First-principles data

compound & space group & case & functional & remark & result & experimental value \\
\hline
GeSi$_{2}$O$_{6}$ & No. 21 & - & revPBE & doubtful: it includes the strain energy of another functional's geometry & E$_{f}$ -2.15 eV per atom & - \\
AlBiO$_{3}$ & No. 148 & (0001) biaxial strain, ε = +2.4% & MACE-MPA-0+D3(BJ) (machine-learned potential) & - & V/N 13.8 Å^3/atom & - \\
CdGeAs$_{4}$P$_{2}$ & No. 187 & 3 GPa & PBEsol & - & cell length a 3.559 angstrom; c-axis lattice parameter 13.18 angstrom; ρ$_{calc}$ 6.277 g cm⁻³; mean nearest-neighbour distance 2.575 angstrom & - \\
SiGeO4 & Cmmm & - & PBE & - & calculated E$_{gap}$ 2.70 eV & - \\
ordered ZnIn$_{0.5}$Al$_{1.5}$O$_{4}$ & No. 8 & - & MACE-MPA-0 (machine-learned potential) & without LO-TO splitting & ω$_{max}$(Γ) 798 cm⁻¹ & - \\
AuAlO$_{3}$ & No. 15 & - & r²SCAN & doubtful: it includes the strain energy of another functional's geometry & E$_{f}$ -1.51 eV per atom & - \\
Ti$_{3}$Nb$_{2}$N$_{5}$ & No. 166 & - & rev-vdW-DF2 & - & density of states N(E) averaged over approximately E$_{F}$ ± 0.2 eV 0.402 states/eV per atom & - \\
PbCdF$_{4}$ & No. 123 & - & PW91 & - & hole effective mass m$_{h}$* harmonically averaged over directions 2.386 m_0 & - \\
Na3MnCPO7 & P21/m & -1.6% uniaxial strain along [010] & MACE-MPA-0 (machine-learned potential) & - & V/N 12.5 Å^3/atom & unstrained Na3MnCPO7 (P21/m): volume 12.01 Å³/atom (300 K, diffraction) \\
K$_{2}$CoTiO$_{4}$ & No. 25 & 12 GPa & PBEsol & doubtful & magnetization M 0.03 μ_B/atom & - \\
VO$_{2}$(R) & - & - & PBEsol & - & magnetization M 0.33 μ_B/atom & - \\
RuMoN$_{2}$ & No. 164 & - & MACE-MPA-0 (machine-learned potential) & - & elastic stiffness coefficient c$_{44}$ 103.1 GPa & - \\